When Tl<sub>2</sub>Se<sub>5</sub> [C2/m, monoclinic] is calculated with the study of doping limits (r2SCAN+rVV10, against HSE06's band edges), the p-type doping limit above the VBM is -0.28 eV. We ran r2SCAN on ZrZn [Pm-3m] and found that its crystal density is 7.08 g/cc, its energy above the lowest-energy combination of other phases is -30 meV/atom, its E<sub>coh</sub> per atom is 3.89 eV per atom and its electronic density of states at the Fermi level N(E<sub>F</sub>) is 0.16 per eV per atom. We ran r2SCAN on KAl(SO4)2 [P-3m1] and found that its average volume per atom is 13.5 Å³/atom. Experiment gives KAl(SO4)2 (P321) a volume of 12.72 Å³/atom (diffraction). When La12Ni6Hg [Im-3] is calculated with r2SCAN+rVV10, the magnetization M is 0.00 Bohr magnetons per atom.